How well do first-principles methods describe C10H8N2OS2 (P-1)?

Volume: calculated: r2SCAN+rVV10 10.48 Å³/atom | experiment: 11.29 Å³/atom (293 K, diffraction)